Simulation summary

Crystal, Case, experiment, Theory, Ionization potential (IP) [eV]
α-PbO2-type SnO2, "(001) face, 10.5 Å thick", "SnO2 (rutile, P42/mnm): ionisation energy 8.5 eV", PBEsol, 7.33